{"compound": "beta-MoO3", "space_group": "P21/c", "method": "DFT (LDA)", "remark": "doubtful: it includes the strain energy of another functional's geometry", "formation enthalpy [eV per atom]": -2.30, "lab value": "MoO3 (Pnma): formation enthalpy -745.3 kJ/mol (298 K, Kubaschewski thermochemical tables)"}
{"compound": "trigonal AsSeI", "space_group": "P3m1, #156", "method": "r2SCAN0", "computed Eg (direct) [eV]": 2.398}
{"compound": "tetragonal Cd₄SSeTe₂", "space_group": "P-42m, #111", "system": "+6.75% shear strain between [001] and [100]", "method": "hybrid DFT (HSE06)", "mean NN distance [angstrom]": 2.657, "minimum first-shell coordination distance d_min of Se [angstrom]": 2.685, "maximum distance from Se to its first-shell neighbors [angstrom]": 2.694}
{"compound": "tetragonal GaIn₂Rh₂Ru", "space_group": "I4/mmm, #139", "method": "PET-OMat-S (machine-learned potential)", "polycrystalline transverse sound velocity [km/s]": 2.380, "elastic Debye temperature θD [K]": 315.5}
{"compound": "W2NbMo5", "space_group": "C2/m", "method": "DFT (PBEsol)", "remark": "without LO-TO splitting", "top zone-centre optical mode [1/cm]": 282}
{"compound": "tetragonal AgY₂Mg", "space_group": "P4/mmm, #123", "method": "OFR2", "DOS within ~0.2 eV of EF [states/eV per atom]": 0.973, "average electron speed at the Fermi level [10⁵ m/s]": 2.942}
{"compound": "orthorhombic chromium tetraphosphide", "space_group": "Immm, #71", "method": "DFT (r2SCAN)", "remark": "doubtful: it relaxed to a cell whose proportions differ from the given one's by over 8%", "DOS within ~0.4 eV of EF [states/eV per atom]": 0.302, "spin polarisation in the vicinity of the Fermi level [%]": 14.82, "largest normal-mode wavenumber at the simulation cell's Brillouin-zone center [1/cm]": 492.6, "highest spin moment of any atom [μB]": 2.300}
{"compound": "Rb2BaSn2Te4", "space_group": "C2/m", "method": "DFT (PBEsol)", "G_VRH [GPa]": 10.11, "E_Hill [GPa]": 25.54, "ν (Hill average)": 0.263, "isotropic aggregate VP [km/s]": 2.496, "polycrystalline transverse sound velocity [km/s]": 1.415}
{"compound": "monoclinic SnHgCu₂STe₂Se", "space_group": "Cm, #8", "method": "PET-OMat-S (machine-learned potential)", "formation enthalpy [eV per atom]": -0.20}
{"compound": "rhombohedral Al₂Ga₅P₃Sb₄", "space_group": "R3m, #160", "system": "-3% biaxial strain in the (0001) plane", "method": "AM05", "computed E_gap [eV]": 0.00}
{"compound": "Zn3SnO", "space_group": "Pm-3m", "method": "DFT (PBEsol)", "remark": "without LO-TO splitting", "top zone-centre optical mode [1/cm]": 257}
{"compound": "monoclinic Ni₁₀PtFe", "space_group": "C2/m, #12", "system": "-2.4% uniaxial strain along [010]", "method": "EAM (force field)", "remark": "without LO-TO splitting", "top zone-centre optical mode [1/cm]": 320}
{"compound": "orthorhombic AlB₃P₂Sb₂", "space_group": "Cmm2, #35", "method": "DFT (PBEsol)", "remark": "doubtful: differences from other cells or methods may come from unequal k-meshes, smearings or other settings", "coefficient of linear expansion at room temperature averaged over the three principal axes [10⁻⁶/K]": 4.445, "Grüneisen parameter at room temperature": 0.729}
{"compound": "RbLiSnCl6", "space_group": "P312", "system": "-0.8% biaxial strain in the (0001) plane", "method": "DFT (PBEsol)", "strain energy [meV per atom]": 0.321, "mean in-plane normal stress in the tension-positive convention [GPa]": -0.220}
{"compound": "IrN2", "space_group": "Pnnm", "method": "HSEsol", "DOS within ~0.2 eV of EF [states/eV per atom]": 0.276}
{"compound": "monoclinic Sc₂C₃N₆", "space_group": "C2/m, #12", "method": "DFT (PBEsol)", "polycrystalline transverse sound velocity [km/s]": 4.419, "elastic Debye temperature θD [K]": 666.6}
{"compound": "CaWO4", "space_group": "I41/a", "system": "-3% uniaxial strain along [001]", "method": "hybrid DFT (HSE06)", "lattice parameter along the a axis [angstrom]": 5.302, "cell length c [angstrom]": 11.06, "density ρ [g/cm3]": 6.152, "mean NN distance [angstrom]": 1.885, "minimum first-shell coordination distance d_min of O [angstrom]": 1.780, "maximum distance from O to its first-shell neighbors [angstrom]": 1.780, "lab value": "unstrained CaWO4 (scheelite, I41/a): a = 5.26, c = 11.35 Å; unstrained CaWO4 (tetragonal, I41/a): density 6.12 g/cm³ (293 K, X-ray density)"}
{"compound": "ScV2B6", "space_group": "P6/mmm", "method": "hybrid DFT (HSE06)", "DOS within ~0.2 eV of EF [states/eV per atom]": 0.250}
{"compound": "cubic AuLaNaP", "space_group": "F-43m, #216", "method": "HSEsol", "computed Eg (direct) [eV]": 0.936}
{"compound": "tetragonal Cu₂Mg₂Ba", "space_group": "I4/mmm, #139", "method": "BEEF-vdW", "average volume per atom [A^3/atom]": 24.5}
{"compound": "Sc3SiO", "space_group": "P4/mbm", "method": "hybrid DFT (HSE06)", "formation enthalpy [eV per atom]": -1.61}
{"compound": "tetragonal Al₂Ti₂Zr", "space_group": "P4/mbm, #127", "method": "vdW-DF2", "DOS within ~0.2 eV of EF [states/eV per atom]": 1.102}
{"compound": "tetragonal WRuO₄", "space_group": "I4₁md, #109", "method": "DFT (PBEsol)", "formation enthalpy [eV per atom]": -1.67}
{"compound": "cubic TiGe", "space_group": "P2₁3, #198", "method": "DFT (PBEsol)", "lowest zone-center optical phonon frequency (negative if imaginary) [1/cm]": 62.34}